First-principles data

DFT-PBEsol run on WC-type MoC, -0.75% isotropic strain within the (0001) plane finished: average volume per atom = 10.0 Å³/atom
PET-OMat-S (machine-learned potential) run on CoAl2SO8 (No. 65) finished: average volume per atom = 8.7 Å³/atom
PET-OMat-S (machine-learned potential) run on Ba3LaZn4 (No. 123) finished: average volume per atom = 32.6 Å³/atom
PET-OMat-S (machine-learned potential) run on Mg3MnO4 (No. 47), -0.8% isotropic strain within the (010) plane finished: average volume per atom = 10.0 Å³/atom
DFT-r2SCAN run on PbNb6Se16 (No. 38) finished: average volume per atom = 26.5 Å³/atom
vdW-DF2 run on LaZrNi2Ge2 (No. 164) finished: average volume per atom = 20.0 Å³/atom
DFT-r2SCAN run on Ni2Ag6In (No. 71) finished: average volume per atom = 16.1 Å³/atom
PET-MAD-S 1.6 (machine-learned potential) run on orthorhombic Cr2B finished: average volume per atom = 9.2 Å³/atom; vs experiment: Cr2B (I4/mcm): volume = 9.67 Å³/atom (diffraction)
DFT-PBEsol run on Mn3WO6 (R-3) (remark: not the ground state) finished: average volume per atom = 11.7 Å³/atom; vs experiment: volume = 11.96 Å³/atom (diffraction)
BEEF-vdW run on Ti3Co2NiSi3 (No. 156) finished: average volume per atom = 14.6 Å³/atom
DFT (LDA) run on CF4 (No. 15), at 8 GPa finished: average volume per atom = 8.7 Å³/atom; vs experiment: CF4 (C2/c) at ambient pressure: volume = 13.32 Å³/atom (diffraction)
DFT-PBEsol run on Pb4Cd4Se2Te3S3 (No. 6) (remark: doubtful: the cells may differ in a second way, such as a distortion that only some of them made, so their differences needn't come from the stated change) finished: average volume per atom = 28.1 Å³/atom
DFT-r2SCAN run on HfN (No. 194), starting model isostructural with NiAs finished: average volume per atom = 12.1 Å³/atom; vs experiment: HfN (Fm-3m): volume = 11.53 Å³/atom (diffraction)
rigid-ion Morse (force field) run on SrCaMg4O6 (C2/m) finished: average volume per atom = 12.0 Å³/atom
DFT-r2SCAN run on Ta3WTi2C6 (P-3m1), -1% uniaxial strain along [11-20] finished: average volume per atom = 10.6 Å³/atom
DFT-r2SCAN run on MgCu2Zn3Si2 (P3m1) finished: average volume per atom = 15.2 Å³/atom
rigid-ion Morse (force field) run on SiGe5O12 (No. 8) finished: average volume per atom = 14.3 Å³/atom
r2SCAN+D3(BJ) run on Bi4As2O3 (P-3m1) finished: average volume per atom = 20.4 Å³/atom
EAM (force field) run on Fe3Pt2PdNi2 (Pmmm) finished: average volume per atom = 12.3 Å³/atom
PET-MAD-S 1.6 (machine-learned potential) run on WNi5PtCu5 (Cm) finished: average volume per atom = 11.7 Å³/atom
rVV10 run on RnF3 (No. 14) finished: average volume per atom = 18.9 Å³/atom
DFT-PBEsol run on BeCdZnSe3 (Imm2) finished: average volume per atom = 22.1 Å³/atom
MACE-MPA-0 (machine-learned potential) run on ordered NbAl0.5Ga0.5 (No. 22) finished: average volume per atom = 16.6 Å³/atom
MACE-MPA-0 (machine-learned potential) run on Sc2GeSe (No. 156) finished: average volume per atom = 21.0 Å³/atom